{"formula": "Pt2HgBi", "sg": "P-6m2", "xc": "isotropic Eliashberg theory in r2SCAN", "isotropic Eliashberg Tc (r2SCAN) [K]": 0.0}
{"formula": "Mg3B4", "sg": "Immm", "xc": "isotropic Eliashberg theory in r2SCAN", "isotropic Eliashberg Tc (r2SCAN) [K]": 0.0}
{"formula": "PdIn2Te3", "sg": "P-3m1", "xc": "isotropic Eliashberg theory in r2SCAN", "isotropic Eliashberg Tc (r2SCAN) [K]": 3.7}
{"formula": "ZrBeB", "sg": "P6_3/mmc", "xc": "isotropic Eliashberg theory in r2SCAN", "isotropic Eliashberg Tc (r2SCAN) [K]": 1.2}
{"formula": "Pd3Pb", "sg": "I4/mmm", "xc": "isotropic Eliashberg theory in r2SCAN", "isotropic Eliashberg Tc (r2SCAN) [K]": 0.0}
{"formula": "ZrCuSi2", "sg": "P4/nmm", "xc": "isotropic Eliashberg theory in r2SCAN", "isotropic Eliashberg Tc (r2SCAN) [K]": 0.3}
{"formula": "YPtSi3", "sg": "I4mm", "xc": "isotropic Eliashberg theory in r2SCAN", "isotropic Eliashberg Tc (r2SCAN) [K]": 5.4}
{"formula": "Y2ON", "sg": "R-3m", "xc": "isotropic Eliashberg theory in r2SCAN", "isotropic Eliashberg Tc (r2SCAN) [K]": 1.0}
{"formula": "Rh3H8", "sg": "Pm-3m", "xc": "isotropic Eliashberg theory in r2SCAN", "isotropic Eliashberg Tc (r2SCAN) [K]": 16.0}
{"formula": "ScZnAl2", "sg": "P4/mmm", "xc": "isotropic Eliashberg theory in r2SCAN", "isotropic Eliashberg Tc (r2SCAN) [K]": 0.0}
{"formula": "rock-salt SnP", "xc": "isotropic Eliashberg theory in r2SCAN", "isotropic Eliashberg Tc (r2SCAN) [K]": 2.5, "observed": "superconducting temperature 2.8 K"}
{"formula": "NaPdTe", "sg": "F-43m", "xc": "isotropic Eliashberg theory in r2SCAN", "isotropic Eliashberg Tc (r2SCAN) [K]": 1.1}
{"formula": "BaTa2Nb2O6", "sg": "P4/mmm", "xc": "isotropic Eliashberg theory in r2SCAN", "isotropic Eliashberg Tc (r2SCAN) [K]": 0.0}
{"formula": "LiZnAl2", "sg": "P4/mmm", "xc": "isotropic Eliashberg theory in r2SCAN", "isotropic Eliashberg Tc (r2SCAN) [K]": 0.4}
{"formula": "RaAu2", "sg": "P6/mmm", "xc": "isotropic Eliashberg theory in r2SCAN", "isotropic Eliashberg Tc (r2SCAN) [K]": 0.0}
{"formula": "SrPtPb", "sg": "Pnma", "xc": "isotropic Eliashberg theory in r2SCAN", "isotropic Eliashberg Tc (r2SCAN) [K]": 0.1}